First-principles data

We ran HSE06+D3 on InSbS (space group C2/m, #12) and found that its calculated minimum direct band gap is 2.135 eV and its direction-averaged hole mass m_h (harmonic mean) is 0.673 m_e.
We ran rev-vdW-DF2 on Bi2S2Se (space group Immm, #71) and found that its calculated minimum direct band gap is 0.935 eV.
When the Cs4HgP2(11-20) surface (space group R-3m, #166) (thickness t = 6.1 Å) is calculated with HSE06, the calculated minimum direct band gap is 0.828 eV.
We ran HSE06 on HgZn3Se4 (space group P3m1, #156) and found that its calculated minimum direct band gap is 1.179 eV.
When Pb2STe (space group C2/m) is calculated with HISS, the calculated minimum direct band gap is 1.185 eV.
When the (010) surface of MgTe2 (space group Pnnm) (7.0 Å film) is calculated with HSE06, the calculated minimum direct band gap is 1.511 eV.
When MgCd2Hg2Te5 (space group Imm2, #44) is calculated with HISS, the calculated minimum direct band gap is 1.383 eV.
We ran HSE06 on the CsRbOsO4(100) surface (space group I-4, #82) (thickness t = 13.2 Å) and found that its calculated minimum direct band gap is 2.405 eV.
We ran HSE06 on the barium thioaluminate(100) surface (space group I422, #97) (thickness t = 15.3 Å) and found that its calculated minimum direct band gap is 4.503 eV. Experimentally, bulk BaAl2S4 (cubic, Pa-3) has a band gap of 4.1 eV.
When the Sc2InAl2N5(010) surface (space group Imm2, #44) (thickness t = 8.8 Å) is calculated with HSE06, the calculated minimum direct band gap is 2.731 eV.
We ran HISS on the (100) surface of Rb2AgBiCl6 (space group I4/m) (3.7 Å film) and found that its calculated minimum direct band gap is 1.296 eV.
When the BaGaGeH(11-20) surface (space group P3m1, #156) (thickness t = 4.3 Å) is calculated with HSE06, the calculated minimum direct band gap is 1.222 eV.
When the lithium peroxide(001) surface (space group Pnma, #62) (thickness t = 15.4 Å) is calculated with HISS, the calculated minimum direct band gap is 4.832 eV. Measurements on bulk LiO (P63/mmc) find an optical gap of 3.0 eV (powder, 295 K, UV/Vis diffuse reflectance).
We ran r2SCAN on the Ba2MgAs2(100) surface (space group Cmc2_1, #36) (thickness t = 6.8 Å) and found that its calculated minimum direct band gap is 0.390 eV.
When a 2D sheet of P2WO8 (space group P-3m1, #164) (2-layer-thick film) is calculated with HSE06, the calculated minimum direct band gap is 2.897 eV.
We ran MVS on the tin dioxide(001) surface (space group Pnma, #62) (thickness t = 11.3 Å) and found that its calculated minimum direct band gap is 2.546 eV. In the lab, bulk SnO2 (P42/mnm) shows a band gap of 3.5 eV (approximate).
We ran rVV10 on a 2D sheet of WSTe (space group R3m, #160) (layer number N = 1) and found that its calculated minimum direct band gap is 1.483 eV.
When the ZnSb2(100) surface (space group P2_1/c, #14) (thickness t = 9.8 Å) is calculated with rev-vdW-DF2, the calculated minimum direct band gap is 0.673 eV.
When a 2D sheet of AgInP2Se6 (space group P-31c, #163) (layer number N = 1) is calculated with GW (G0W0@r2SCAN), the calculated minimum direct band gap is 2.789 eV.
We ran HSE06 on the Sc6AlN7(001) surface (space group C2/m, #12) (thickness t = 13.8 Å) and found that its calculated minimum direct band gap is 1.697 eV.
When the (11-20) surface of LaPbSbO6 (space group P312) (8.2 Å film) is calculated with WC, the calculated minimum direct band gap is 1.707 eV.
When the Cd5S3SeTe(010) surface (space group Imm2, #44) (thickness t = 8.5 Å) is calculated with HSE06, the calculated minimum direct band gap is 1.822 eV.
We ran r2SCAN on the Cs5CuBi2(11-20) surface (space group R-3m, #166) (thickness t = 6.4 Å) and found that its calculated minimum direct band gap is 0.351 eV.
We ran HSE12s on the InSbO3(11-20) surface (space group R3m, #160) (thickness t = 11.9 Å) (remark: doubtful: the cells may differ in a second way, such as a distortion that only some of them made, so their differences needn't come from the stated change) and found that its calculated minimum direct band gap is 4.351 eV.
We ran HSE06 on the (100) surface of CdZn4Se4Te (space group I-4m2) (6.2 Å film) and found that its calculated minimum direct band gap is 2.329 eV.
We ran HISS on a sheet of In2TeSe (space group Cm) (2 layers) and found that its calculated minimum direct band gap is 2.302 eV and its direction-averaged hole mass m_h (harmonic mean) is 2.249 m_e.
When CsNaTe (space group P4/nmm, #129) is calculated with r2SCAN+D4, the calculated minimum direct band gap is 2.671 eV.
When the Cd2ZnSSe2(110) surface (space group Cmc2_1, #36) (thickness t = 18.6 Å) is calculated with GAM, the calculated minimum direct band gap is 0.903 eV.
When the BiRhO3(001) surface (space group Pnma, #62) (thickness t = 5.3 Å) is calculated with HSE06, the calculated minimum direct band gap is 1.776 eV.
We ran LAK on chromium disulfide (space group R3m, #160) and found that its calculated minimum direct band gap is 0.982 eV.
When the Sr2GaSbP(010) surface (space group P2_1/m, #11) (thickness t = 4.4 Å) is calculated with HSE06, the calculated minimum direct band gap is 0.336 eV.
When the (100) surface of K2CdGeO4 (space group I-4) (11.8 Å film) is calculated with HISS, the calculated minimum direct band gap is 4.530 eV.